First-principles data

| compound | space group | system | theory | remark | result | expt. |
|---|---|---|---|---|---|---|
| Rb3InS3 | C2/m, monoclinic | - | HSE06@PBE | - | calculated max. energy gap near EF 3.425 eV; calculated HOMO-LUMO gap 3.425 eV | - |
| BaSrPI | R3m, rhombohedral | neutral Sr-on-Ba antisite (SrBa), 28-atom host supercell | HSEsol | - | calculated max. energy gap near EF 2.114 eV; calculated HOMO-LUMO gap 2.114 eV | - |
| rutile MgF2 | P42/mnm, tetragonal | S dopant on a F site (SF), +1.5% biaxial strain in the (001) plane, 1/16 doping | PBE0@PBE | doubtful | calculated max. energy gap near EF 3.409 eV | undoped MgF2 (P42/mnm): band gap = 12.4 eV (reflectance) |
| Li2O | R-3m | under +2% of biaxial strain in the (111) plane | rSCAN | - | calculated max. energy gap near EF 5.618 eV; calculated HOMO-LUMO gap 5.618 eV | unstrained Li2O (Fm-3m): band gap = 8.0 eV |